DFT results

cubic MgTaCo₂ in Fm3̄m, constrained to the MgTaIr₂ lattice / N12 / electronic density of states near the Fermi level (within about 0.2 eV): 0.537 states/eV per atom / mean Fermi velocity ⟨vF⟩: 3.302 10⁵ m/s / spin polarization near EF: 73.17 % / highest spin moment of any atom: 0.642 μB
alpha-MoB2 in P6/mmm, +3% biaxial strain in the (11-20) plane / WC / atomic volume: 9 A^3/atom [experiment: unstrained MoB2 (P6/mmm): volume 8.36 Å³/atom (diffraction)]
Co2AgAl3 in P3m1 / v2-sregTM / calculated band-gap energy: 0.0 eV
cubic HfFeRhIn in F4̄3m / MACE-MPA-0 (machine-learned potential) / lowest zone-center optical phonon frequency (negative if imaginary): 131.9 1/cm
orthorhombic Mg₄La₂AuAg in Amm2, (010) in-plane biaxial strain of +1.2% / DFT (r2SCAN) / atomic volume: 25 A^3/atom
tetragonal ordered SrSe₀.₈Te₀.₂ in I4/m / revPBE0 / calculated direct band gap: 4.027 eV
rhombohedral AuNi₂IO₆ in R3, constrained to the AgNi₂IO₆ lattice / DFT-PBEsol / electronic density of states near the Fermi level (within about 0.2 eV): 0.630 states/eV per atom
orthorhombic Pb₂ZrSnO₆ in Pmm2, (001) in-plane biaxial strain of +2% / DFT-PBEsol / strain-induced change in total energy: 9.182 meV per atom / average of the two in-plane principal stresses (tension taken as positive): 5.104 GPa
cubic LiNbCoAl in F4̄3m, [110] axis strained uniaxially by -1.6% / hybrid DFT (HSE06) / crystallographic density Dx: 6.120 g/cm3 / mean nearest-neighbor separation: 2.521 Å / minimum first-shell distance around Co: 2.519 Å / maximum first-shell bond length around cobalt: 2.560 Å / average strain perpendicular to the loading direction: 0.378 %
trigonal GaBP₂ in P3m1, ε_biax = +1.6% in the (112̄0) plane, all other strains zero / DFT-PBEsol / strain-induced change in total energy: 7.549 meV per atom / average of the two in-plane principal stresses (tension taken as positive): 4.588 GPa
orthorhombic Fe₅Ge₂ in Ibam, (001) in-plane biaxial strain of -1% / DFT-PBEsol / electronic density of states near the Fermi level (within about 0.4 eV): 0.890 states/eV per atom / spin polarization near EF: -8.34 % / highest spin moment of any atom: 2.338 μB / strain-induced change in total energy: 1.644 meV per atom / average of the two in-plane principal stresses (tension taken as positive): -2.542 GPa
tetragonal ZrAu₄ in I4/m / optB86b-vdW / calculated band-gap energy: 0.0 eV
monoclinic Ni₃InSn₃ in Cm, constrained to the Ni₃PdSn₃ lattice / DFT (r2SCAN) / electronic density of states near the Fermi level (within about 0.2 eV): 0.394 states/eV per atom
orthorhombic caesium uranate in Cmmm / DD-r2SCANH / calculated band-gap energy: 6.0 eV
monoclinic V₂Se₃ in C2/m, +1.6% strain along [010], no Poisson relaxation / rVV10 (remark: doubtful: the average over energy may be far from the value at the Fermi level itself, and can even change the other way) / electronic density of states near the Fermi level (within about 0.2 eV): 0.489 states/eV per atom
trigonal Fe₂Pt in P3̄m1 / DFT (r2SCAN) / atomic volume: 13 A^3/atom